Calculated properties

Mg2Cu3SbO6 (R-3c), -1.6% biaxial strain in the (10-10) plane by DFT-HSE06 -> calculated bandgap energy 2.6 eV
Sn₆Ge₇Pb₃ (Pm) by optB88-vdW -> electronic density of states near the Fermi level (within about 0.4 eV) 0.229 states/eV per atom
Pd₆S (palladium sulfide) (R3̄m) by SCAN -> electronic density of states near the Fermi level (within about 0.2 eV) 0.827 states/eV per atom
TaGeW2Si2 (Amm2), at 5 GPa by DFT-HSE06 -> calculated bandgap energy 0.0 eV
delafossite AgAlO₂ (R3̄m), -2.4% uniaxial deformation along [11̄00] by DFT-HSE06 -> calculated bandgap energy 2.8 eV; vs expt.: unstrained AgAlO2 (3-layer polytype, R-3m): band gap = 3.2 eV (powder, diffuse reflectance)
Cr₅Ge₃C (P6₃/mcm), -2.4% uniaxial deformation along [0001] by DFT-PBEsol -> electronic density of states near the Fermi level (within about 0.4 eV) 0.968 states/eV per atom, spin polarization near E_F -3.69 %, largest on-site spin moment 0.727 μ_B, strain energy E_s 5.922 meV per atom, applied uniaxial stress (σ > 0 for tension) -6.133 GPa
SnSTe (Pmna) by MACE-MPA-0 (machine-learned potential) (remark: doubtful: it includes the strain energy of another functional's geometry) -> ΔE_f -0.2 eV per atom
LaBiO₄ (lanthanum bismuth oxide) (C2/c), +0.5% uniaxial deformation along [010] by DFT-HSE06 -> mean atomic volume 15 Å3/atom
AlB₂N₃ (Cm), under an applied pressure of 3 GPa by rev-vdW-DF2 -> conduction-band effective mass 0.86 m0
K₂SrPbSi₂O₇ (P3) by DFT-HSE06 -> calculated minimum direct energy gap 4.778 eV, median energy of optical transitions 10.90 eV
orthorhombic CsPbBr₃, -2.4% uniaxial deformation along [010] by SOGGA11-X -> threshold energy for strong absorption (10 per micrometer) 6.143 eV, reflectivity R(λ = 589 nm) 9.168 %, index of refraction at 589 nm 1.869, extinction coefficient k at 589 nm 0.000, index of refraction at 193 nm 2.899, extinction coefficient k at 193 nm 0.547
WIrNi2 (I4/mmm) by DFT (LDA) -> average v_F 3.290 10⁵ m/s
Pb2Mg2SSe3 (P4mm), at 6 GPa by DFT-HSE06 -> calculated minimum direct energy gap 1.358 eV
LiTaTe₂ (lithium tantalum telluride) (P6₃/mmc) by WC -> conduction-band effective mass 0.41 m0
intermetallic Fe₃InSn₂ (P6/mmm) by WC (remark: not the ground state) -> net spin moment 0.9 μB/atom
AlGaN₂ (aluminum gallium nitride) (P3m1), uniaxial ε_[112̄0] = +2.4%, ε_⊥ = 0 by DFT-r2SCAN -> calculated minimum direct energy gap 2.692 eV
intermetallic NbRu₄Al₃ (P4/mmm) by AM05 -> mean atomic volume 14 Å3/atom
FrNa₂Ag₃Sb₂ (francium sodium silver antimonide) (R3̄m) by DFT-PBEsol -> bulk elastic modulus 14 GPa
C15 NbCr₂ (Fd3̄m) by DFT (LDA) -> electronic density of states near the Fermi level (within about 0.2 eV) 1.194 states/eV per atom
Sn₃Si₅ (tin silicide) (Pmm2) by DFT-r2SCAN -> mean atomic volume 25 Å3/atom
Hf₃Zr₂NbN₆ (hafnium zirconium niobium nitride) (P3m1) by HISS -> mean atomic volume 11 Å3/atom
intermetallic Y₂Hf₂Co₃ (R3̄m) by DFT-PBEsol -> mean atomic volume 19 Å3/atom
TaW₃Se₈ (tantalum tungsten selenide) (Imm2) by r2SCAN+D3(BJ) -> mean atomic volume 21 Å3/atom
InAl₃N₄ (indium aluminum nitride) (Pm) by DFT-r2SCAN -> mean atomic volume 12 Å3/atom